Computed values

Task: estimate the DFT-PBEsol result for Ni2In-type rubidium sulphide.
Answer: volume 31.7 Å³ per atom
In experiments on Rb2S (Fm-3m), the volume is 37.31 Å³/atom (diffraction).

Q: What does DFT-PBEsol give for Al5GaP6 (space group P31m)?
A: The volume is 20.5 Å³ per atom.

Q: What does DFT-PBE give for Sc3Co2Ge2Si (space group Cmcm)?
A: The volume is 16.4 Å³ per atom.

Task: estimate the SevenNet-l3i5 (machine-learned potential) result for L10 NiFe (under biaxial strain of +1% in the (001) plane).
Answer: volume 11.3 Å³ per atom
When unstrained NiFe (P4/mmm) is measured, the volume is 11.49 Å³/atom (diffraction).